DFT results

HfSi₂Ge₃ in P3m1, #156 | DFT-PBE | density: 5.195 g/cm³ | mean distance to the nearest neighbour: 2.462 Å | lattice constant a: 4.010 Å | lattice constant c: 10.39 Å | mean distance from the Hf site to its 4 nearest neighbours: 2.642 Å
Cu2Ga2S3Se in C2 | GW (G0W0@PBE) | calculated band gap: 1.07 eV; vs lab value: CuGaS1.5Se0.5 (alloy, I-42d): band gap = 2.29 eV (experimental value quoted from Samanta)